DFT results

Within MACE-MPA-0 (machine-learned potential), Ca2NdIn (Fm-3m) is found to have a volume of 31.2 Å³ per atom.

vacancy-ordered double perovskite Rb2SeBr6 (Fm-3m) was studied in HSE06@PBE, where its calculated smallest direct gap equals 2.867 eV.

Within MACE-MPA-0+D3(BJ) (machine-learned potential), rock-salt NaF (Fm-3m) is found to have a bulk modulus of 34 GPa. Experiment gives it a bulk modulus of 48.5 GPa.

Within DFT (PBEsol), RbLaAsCl (R3m) (remark: doubtful) is found to have a hole mass (harmonic mean over directions) of 2.296 m_e.

In4GaPSb4 (Cm) (-2% biaxial strain in the (010) plane) was studied in PET-MAD-S 1.6+D3(BJ) (machine-learned potential), where its energy relative to the unstrained cell equals 7.615 meV/atom and its mean in-plane stress, positive in tension equals -1.986 GPa.

Mo9PtCoCu (P4mm) was studied in DFT (PBE), where its calculated band gap equals 0.00 eV.

Within MS2, NbW2MoSe8 (Pmm2) is found to have a density of states within about 0.4 eV of the Fermi level of 0.280 states/eV per atom.

Within DFT-LDA, ZrSi5C4Ge2 (R3) is found to have a volume of 13.5 Å³ per atom.

Within PET-OMat-S (machine-learned potential), Mo3Ru3Al5 (Cm) (+1.2% biaxial strain in the (001) plane) is found to have a volume of 15.1 Å³ per atom.

Within DFT (PBEsol), simple cubic antimony is found to have a volume of 28.6 Å³ per atom. Experiment gives it a volume of 31.55 Å³/atom (diffraction).

Within HSE06@PBE, HfSnO4 (Cmmm) (-2.25% biaxial strain in the (001) plane, other dimensions held) is found to have a calculated smallest direct gap of 4.551 eV.

TaCo2P (I41/amd) was studied in DFT (PBE), where its volume equals 12.3 Å³ per atom.

Within HSEsol, R8 Si (R-3) (remark: doubtful: the gap is so narrow that the bands may be crossed or inverted) is found to have a calculated smallest direct gap of 1.124 eV. Experimentally, Si (phase not stated) has a smallest direct gap of 3.4 eV (4.2 K, at Γ point).

KSn2I5 (I4/mcm) was studied in HSE06@PBE, where its calculated smallest direct gap equals 2.286 eV.

Within DFT (PBEsol), TiAgAl (P3m1) (remark: without LO-TO splitting) is found to have a highest zone-center phonon frequency of 294 cm⁻¹.

Hf2Zr2C3N (R3m) was studied in AM05, where its density of states within about 0.2 eV of the Fermi level equals 0.161 states/eV per atom.

TiAsCl (P3m1) (+0.5% biaxial strain in the (0001) plane) was studied in PBEsol0, where its calculated smallest direct gap equals 2.315 eV.

Within DFT-LDA, cubic KCdF3 (Pm-3m) (at 3 GPa) (remark: doubtful) is found to have a hole mass (harmonic mean over directions) of 0.900 m_e.

Within DFT-LDA, NiCu2Al3 (P4/mmm) is found to have a volume of 12.0 Å³ per atom.

In3P2Sb (I-4m2) (at 4.5 GPa) was studied in rSCAN, where its volume equals 26.7 Å³ per atom.

NaLiMn3O6 (C2) was studied in SevenNet-0+D3(BJ) (machine-learned potential), where its volume equals 11.0 Å³ per atom.

Within DFT-LDA, MgIrAs2 (R3m) (at 6 GPa) is found to have a density of states within about 0.2 eV of the Fermi level of 0.503 states/eV per atom and a mean Fermi velocity of 5.156 10⁵ m/s.

tetragonal cesium perrhenate (I41/amd) was studied in DFT (PBE) (remark: doubtful), where its hole mass (harmonic mean over directions) equals 4.247 m_e.

Within DFT (PBEsol), InAlPSb (P3m1) is found to have a formation energy of -0.18 eV per atom.

PbZnSnS4 (R3m) was studied in PBE+D3(BJ), where its volume equals 25.2 Å³ per atom.

AlB2-type tantalum diboride (P6/mmm) (+1.5% biaxial strain in the (0001) plane, other dimensions held) was studied in DFT (PBE), where its mean distance to the nearest neighbour equals 2.031 Å, its shortest distance from Ta to its first shell of neighbours equals 2.462 Å and its longest distance from Ta to its first shell of neighbours equals 2.462 Å.

NiO (R-3m) was studied in DFT (PBEsol) (remark: doubtful), where its bulk modulus equals 237 GPa. As measured, it has a bulk modulus of 173.3 GPa (trigonal, single crystal, 296 K, adiabatic, Hill average, ultrasonic pulse).

Within DFT (PBEsol), 4H-SiC (P63mc) (+2.4% uniaxial strain along [1-100]) is found to have a lowest optical phonon at the zone centre (negative if imaginary) of 186.2 cm⁻¹ and a mean electronic relative permittivity of 7.248. Measurements on unstrained SiC (4H, P63mc) find an electronic permittivity of 6.78 (along c).

Within DFT (PBE), MoFe (Cmme) (-1% uniaxial strain along [100]) is found to have a net magnetic moment of 1.05 μB per atom.

Mg2ZnO3 (I4/mmm) (+1.6% biaxial strain in the (001) plane) was studied in rigid-ion Morse (force field), where its volume equals 9.6 Å³ per atom.

Na4SbVAs4 (I222) was studied in DFT-LDA (remark: doubtful: it includes the strain energy of another functional's geometry), where its formation energy equals -0.27 eV per atom.

GeS (R3m) was studied in DFT (PBEsol), where its elastic constant C33 equals 57.86 GPa, its elastic constant C44 equals 49.47 GPa, its Poisson's ratio (Hill average) equals 0.208, its longitudinal speed of sound in a polycrystal equals 4.795 km/s, its transverse speed of sound in a polycrystal equals 2.910 km/s and its elastic Debye temperature equals 352.9 K.